Calculated properties

Task: estimate the DFT-PBEsol result for tetragonal RuAl₂ [P4/mmm].
Answer: density of states within about 0.2 eV of the Fermi level 0.357 states/eV per atom and mean Fermi velocity 8.398 10⁵ m/s

Task: estimate the WC result for orthorhombic CoNbO₄ [Cmmm].
Answer: density of states within about 0.2 eV of the Fermi level 0.346 states/eV per atom

Q: What does AM05 give for hexagonal Au₃Ag₃Sn₂ [P-6m2]?
A: The density of states within about 0.2 eV of the Fermi level is 0.265 states/eV per atom.

Q: What does DFT (LDA) give for B2NP [P-3m1]?
A: The density of states within about 0.2 eV of the Fermi level is 0.097 states/eV per atom.

Q: What does DFT-PBE give for orthorhombic Fe₂CuNi₅ [Pmmm] ((001) in-plane biaxial strain of +1%)?
A: The density of states within about 0.2 eV of the Fermi level is 0.773 states/eV per atom, the spin polarisation near the Fermi level is -55.24 %, the largest spin moment on one atom is 2.926 μB, the energy relative to the unstrained cell is 1.438 meV/atom and the mean in-plane stress, positive in tension is 2.074 GPa.

Task: estimate the DFT-r2SCAN result for cubic NiSe (nickel selenide) [F-43m].
Answer: density of states within about 0.2 eV of the Fermi level 0.969 states/eV per atom and mean Fermi velocity 5.500 10⁵ m/s

Q: What does optB88-vdW give for Nb2CN [P4/mmm] (+3% shear strain between [001] and [110]) (remark: doubtful: the differences between the cells may be largely numerical noise or rounding)?
A: The density of states within about 0.2 eV of the Fermi level is 0.465 states/eV per atom.

Task: estimate the DFT-PBEsol result for CaCdMn2Bi4 [Pmm2].
Answer: density of states within about 0.2 eV of the Fermi level 0.525 states/eV per atom, spin polarisation near the Fermi level 2.44 % and largest spin moment on one atom 3.468 μB

Task: estimate the DFT-r2SCAN result for cubic perovskite PbMoO3 [Pm-3m] (on the lattice of BaMoO3).
Answer: density of states within about 0.2 eV of the Fermi level 0.425 states/eV per atom, shear modulus (Hill average) 47.50 GPa, Young's modulus (Hill average) 130.5 GPa, elastic constant C11 268.3 GPa, elastic constant C12 124.2 GPa and elastic constant C44 35.73 GPa

Task: estimate the DFT (LDA) result for α-NiS [P63/mmc].
Answer: density of states within about 0.2 eV of the Fermi level 0.664 states/eV per atom and mean Fermi velocity 3.335 10⁵ m/s

Task: estimate the DFT (LDA) result for monoclinic V₂W₃C₂N₃ [Pm] ((001) in-plane biaxial strain of -1.5%).
Answer: density of states within about 0.2 eV of the Fermi level 0.184 states/eV per atom and mean in-plane stress, positive in tension -14.79 GPa

Task: estimate the DFT-PBEsol result for YbPd2Pb2 [I4/mmm] (at 1.5 GPa).
Answer: density of states within about 0.2 eV of the Fermi level 0.436 states/eV per atom

Q: What does DFT-PBE give for orthorhombic TaW [Cmmm] (fixed HfW cell)?
A: The density of states within about 0.2 eV of the Fermi level is 0.866 states/eV per atom, the mean Fermi velocity is 5.589 10⁵ m/s, the shear modulus (Hill average) is 52.65 GPa, the Young's modulus (Hill average) is 143.8 GPa, the Poisson's ratio (Hill average) is 0.365 and the longitudinal speed of sound in a polycrystal is 3.883 km/s.

Task: estimate the rSCAN result for Au2PdIn [P4/mmm] (-3% biaxial strain in the (001) plane, other dimensions held).
Answer: density of states within about 0.2 eV of the Fermi level 0.372 states/eV per atom and mean Fermi velocity 7.979 10⁵ m/s

Task: estimate the DFT-PBEsol result for SrFe2ZrO6 [Imm2] (+0.5% biaxial strain in the (001) plane).
Answer: density of states within about 0.2 eV of the Fermi level 0.534 states/eV per atom, spin polarisation near the Fermi level -75.34 %, largest spin moment on one atom 2.616 μB, energy relative to the unstrained cell 0.320 meV/atom and mean in-plane stress, positive in tension 1.228 GPa

Q: What does PBE+D3 give for cubic InSe (indium monoselenide) [F-43m]?
A: The density of states within about 0.2 eV of the Fermi level is 0.591 states/eV per atom, the mean Fermi velocity is 4.816 10⁵ m/s and the energy relative to the P63/mmc structure is 241.7 meV/atom.

Q: What does DFT (LDA) give for monoclinic PtNi₂ [P2₁/m] (spin polarization neglected)?
A: The density of states within about 0.2 eV of the Fermi level is 2.385 states/eV per atom and the energy relative to the ferromagnetic start is 32.89 meV per Ni atom.

Task: estimate the DFT-PBEsol result for AgCu3Pd2Sn2 [R3m].
Answer: density of states within about 0.2 eV of the Fermi level 0.330 states/eV per atom

Task: estimate the DFT (LDA) result for rhombohedral GeGa₂Te₄ [R3m] (remark: doubtful).
Answer: density of states within about 0.2 eV of the Fermi level 0.266 states/eV per atom

Task: estimate the DFT-PBEsol result for CdCuO2 [P3m1].
Answer: density of states within about 0.2 eV of the Fermi level 0.810 states/eV per atom and mean Fermi velocity 1.731 10⁵ m/s

Task: estimate the WC result for rhombohedral TaNbCN [R3m].
Answer: density of states within about 0.2 eV of the Fermi level 0.292 states/eV per atom and mean Fermi velocity 7.658 10⁵ m/s

Q: What does DFT (LDA) give for D022 vanadium trialuminide?
A: The density of states within about 0.2 eV of the Fermi level is 0.250 states/eV per atom and the mean Fermi velocity is 2.017 10⁵ m/s.

Q: What does DFT-PBE give for orthorhombic HfZr₃CN₃ [Amm2] (-1.2% uniaxial deformation along [001])?
A: The density of states within about 0.2 eV of the Fermi level is 0.270 states/eV per atom, the energy relative to the unstrained cell is 2.792 meV/atom and the uniaxial stress, positive in tension is -6.318 GPa.

Task: estimate the DFT (LDA) result for D019 Fe₃Sn (ferromagnetic).
Answer: density of states within about 0.2 eV of the Fermi level 0.676 states/eV per atom, spin polarisation near the Fermi level -6.17 % and largest spin moment on one atom 2.293 μB
As measured, Fe3Sn (P63/mmc) has an ordered moment of 2.2 μB (for Fe, saturation magnetisation).

Q: What does DFT-PBEsol give for trigonal GeSiCSn [P3m1] (+3.6% [0001] uniaxial strain, lateral dimensions fixed)?
A: The density of states within about 0.2 eV of the Fermi level is 0.111 states/eV per atom, the energy relative to the unstrained cell is 16.41 meV/atom and the uniaxial stress, positive in tension is 7.591 GPa.

Task: estimate the revTPSS result for monoclinic VPd₃Ni₂SiGe₂ [Pm] ((001) in-plane biaxial strain of +2.4%).
Answer: density of states within about 0.2 eV of the Fermi level 0.609 states/eV per atom, spin polarisation near the Fermi level -13.34 % and largest spin moment on one atom 1.276 μB

Task: estimate the DFT (LDA) result for WC-type tungsten mononitride (+1.2% uniaxial deformation along [1-100]).
Answer: density of states within about 0.2 eV of the Fermi level 0.489 states/eV per atom, mean Fermi velocity 7.304 10⁵ m/s, energy relative to the unstrained cell 2.557 meV/atom and uniaxial stress, positive in tension 6.657 GPa

Task: estimate the BLYP result for TiHI [P63/mmc].
Answer: density of states within about 0.2 eV of the Fermi level 1.068 states/eV per atom, spin polarisation near the Fermi level 98.26 % and largest spin moment on one atom 1.581 μB

Task: estimate the DFT-PBEsol result for cubic K₂PbCuCl₆ [Fm-3m] (at 0.5 gigapascals) (remark: doubtful).
Answer: density of states within about 0.2 eV of the Fermi level 0.166 states/eV per atom

Q: What does DFT (LDA) give for Fe2Co3Ni3 [P-4m2] (-0.5% biaxial strain in the (001) plane)?
A: The density of states within about 0.2 eV of the Fermi level is 0.877 states/eV per atom, the spin polarisation near the Fermi level is -29.78 %, the largest spin moment on one atom is 2.562 μB, the energy relative to the unstrained cell is 0.552 meV/atom and the mean in-plane stress, positive in tension is -1.463 GPa.

Task: estimate the WC result for tetragonal KYNb₂O₆ [P4/mmm].
Answer: density of states within about 0.2 eV of the Fermi level 0.304 states/eV per atom

Task: estimate the DFT (LDA) result for MnPtFe6 [P4/mmm] (remark: doubtful).
Answer: density of states within about 0.2 eV of the Fermi level 1.252 states/eV per atom, spin polarisation near the Fermi level -8.77 % and largest spin moment on one atom 2.132 μB